DFT results

[rigid-ion Morse (force field)] ZnO (P3m1) (remark: without LO-TO splitting): ω_max(Γ) = 669 cm⁻¹; vs experimental value: ZnO (P63mc): highest zone-centre phonon = 551.7 cm⁻¹ (single crystal, 10 K, inelastic neutron scattering)
[r2SCAN+rVV10] thortveitite-type Zn2P2O7: cell volume per atom = 10.6 Å3/atom; vs experimental value: Zn2P2O7 (C2/c): volume = 11.02 Å³/atom (350 K, diffraction)
[PET-OMat-S (machine-learned potential)] orthorhombic TiSi3C4 (Amm2), +1% biaxial strain in the (001) plane: cell volume per atom = 11.4 Å3/atom
[r2SCAN+SOC] orthorhombic NbV3Ni8 (Immm): cell volume per atom = 11.7 Å3/atom
[rVV10] rhombohedral Y2SiBr2 (R-3m): cell volume per atom = 28.7 Å3/atom
[DD-PBE0] monoclinic K2CaCd2Te4 (C2/m): calculated bandgap = 2.31 eV
[r2SCAN meta-GGA] tetragonal MgScNO (P4/mmm), +2.4% uniaxial strain along [001]: calculated Eg (direct) = 1.255 eV
[MS0] tetragonal ordered Mg2.5Cd0.5Pt2Au (I4/mmm): cell volume per atom = 16.0 Å3/atom
[vdW-DF] tetragonal BaPtZn3 (I4mm) (remark: doubtful: it includes the strain energy of another functional's geometry): ΔEf = -0.54 eV atom⁻¹
[r2SCAN+D3(BJ)] hexagonal LuHAt2 (P63/mmc), at 1 GPa: minimum optical phonon frequency ω_min at the Γ point (imaginary modes negative) = 13.79 cm⁻¹
[PET-OMAD-S (machine-learned potential)] pyrite-type GeN2 (Pa-3): Hill-averaged shear modulus GH = 232.1 GPa, Young's modulus (Voigt–Reuss–Hill average) = 522.1 GPa, C11 = 501.0 GPa, C12 = 97.26 GPa, C44 = 254.7 GPa, Voigt-Reuss-Hill Poisson ratio ν_VRH = 0.125
[HSE06 hybrid DFT] monoclinic ordered Ta3ZnGa0.5Al1.5 (C2): density of states N(E) averaged over approximately EF ± 0.4 eV = 0.294 states/eV per atom, Ta2ZnAl–Ta2GaAl mixing energy (Amm2 endmembers as reference) = -12.94 meV atom⁻¹